Computed values

Compound; Space group; Case; Functional; Remark; Result; expt.
Cl2 I1 Tl1; R-3m; -; r2SCAN+rVV10; -; net spin moment 0.0 μB/atom; -
Cd1 Nb2 Ti1; F-43m; -; PBEsol with the coupling to phonons; -; electronic heat capacity coefficient γel 19.77 mJ/(mol K²); -
Hf4Sn3B4; R3m; -; r2SCAN; -; volume 16 Å3/atom; -
Ag2 Se4 Si1 Sr1; I222; -; r2SCAN+rVV10; -; "calculated density 5.47 g/cc; energy above the lowest-energy combination of other phases -3 meV per atom; energy of cohesion 3.85 eV atom⁻¹"; -
hcp MoH; -; -; linear response in PBEsol; -; electron-phonon coupling parameter λel-ph 0.49; -
Bi1 Li1 Se2; R-3m; -; r2SCAN+rVV10; -; "lowest optical phonon frequency 58 cm-1; highest phonon frequency at Γ with the non-analytical term correction 300 cm-1; frequency ω for in-phase motion of lithium and its periodic copies 203 cm-1"; -
chalcopyrite CuGaS2; I-42d; -; r2SCAN; -; "electron density-of-states effective mass 0.18 m_0; effective electron mass mn* in the direction of lowest mass 0.18 m_0; largest principal value of the conduction-band effective mass tensor 0.19 m_0; energy separation to the next conduction band at the CBM 1.11 eV; DOS effective mass md* for holes 0.94 m_0; minimum eigenvalue of the hole effective-mass tensor 0.71 m_0"; electron mass 0.13 m_e (phase-shift-difference), hole mass 0.69 m_e (single crystal, Hall-effect analysis)
Tl3AsO4; P63; -; r2SCAN with spin-orbit coupling; -; "spin splitting at the top of the valence band with the r2SCAN meta-GGA 14 meV; spin splitting at the bottom of the conduction band with the r2SCAN meta-GGA 0.000 meV; αR (CBM, r2SCAN) 0.09 eV Å; uniaxial spin fraction at the CB edge (r2SCAN) 35 %; overall proportion of CBM spin polarization along one axis from r2SCAN 35 %"; -
AlBrCl4; C2/c; -; rev-vdW-DF2; -; computed Eg 1.8 eV; -
CsAlSiS4; I-4; -; r2SCAN+rVV10; -; net spin moment 0.0 μB/atom; -
K2Si4O9; P63/m; temperature: 300, bands: hse06, carriers: holes, doping: 19; perturbation theory (r2SCAN); -; electronic dielectric constant supplied to AMSET 2.6; -
In3 S2 Se1; Cm; -; r2SCAN+rVV10; -; net spin moment 0.0 μB/atom; -
Cd1 Pb1 Yb1; P63mc; -; r2SCAN; -; net spin moment 0.0 μB/atom; -
MgAlTe2Br; P3m1; -; r2SCAN+rVV10; -; net spin moment 0.0 μB/atom; -
CsBeI3; R3m; -; r2SCAN; -; optical dielectric constant calculated with r2SCAN 3.03; -
Ca1 O6 Sb2; P63/mcm; -; r2SCAN; -; computed Eg 3.5 eV; Ca1 O6 Sb2 (layered structure, P-31m): band gap 3.6 eV
PbTa2V2O11; Cm; -; r2SCAN; -; "calculated density 5.87 g/cc; energy above the lowest-energy combination of other phases 3 meV per atom; energy of cohesion 6.38 eV atom⁻¹"; -
hexagonal GeO2; -; -; r2SCAN, for one domain at 0 K; -; magnitude of the longitudinal piezoelectric coefficient d33 along c 0.0 pC/N; -
Mo1 Zn9; P-3m1; -; r2SCAN, at 300 K with vibrations; -; r2SCAN volume at 300 K including vibrational effects 14.50 Å3/atom; -
B2 H1 Li6; P-6m2; -; r2SCAN; -; volume 14 Å3/atom; -
Au1 Cs1 F1 Rb1; Cmcm; -; r2SCAN+rVV10; -; "modulus of elasticity in shear 7.6 GPa; Young modulus 20 GPa"; -
AuSb; Fm-3m; -; anisotropic Eliashberg theory in PBEsol; -; critical temperature within the anisotropic Migdal–Eliashberg formalism 3.0 K; -
Cl6 Cu1 Ho1 Sn1; R3; -; r2SCAN, of the electrons alone, at long wavelengths; -; "real part of the refractive index 1.922; optical anisotropy Δn 0.051"; -
Ca4 Ge1 S4 Se1; Pmn21; -; r2SCAN; -; volume 23 Å3/atom; -
D019 Ti3In; P63/mmc; -; r2SCAN; -; "calculated density 5.97 g/cc; energy above the lowest-energy combination of other phases 17 meV per atom; energy of cohesion 4.29 eV atom⁻¹"; -
Ag1 Bi1 S2; Fd-3m; -; r2SCAN+rVV10; -; net spin moment 0.0 μB/atom; -
Cu1 Sr1; Cmcm; -; r2SCAN; -; "calculated density 4.44 g/cc; energy above the lowest-energy combination of other phases 44 meV per atom; energy of cohesion 2.88 eV atom⁻¹; D(EF) 0.56 per eV per atom"; -
Ca1 N2 Ti1; P4/nmm; -; r2SCAN; without LO-TO splitting; highest Γ-point phonon frequency 847 cm-1; -
BaPt2Sb2; C2/m; -; r2SCAN; -; net spin moment 0.0 μB/atom; -
Ge3 Os2; Pbcn; -; r2SCAN, of the electrons alone, at long wavelengths; -; "real part of the refractive index 4.561; optical anisotropy Δn 0.166"; -
Li2 Na1 Sn2; I4/mmm; -; r2SCAN; -; volume 21 Å3/atom; -
C1 K1 N1 Se1; Pbcm; -; HSE06; -; computed direct band gap 4.87 eV; -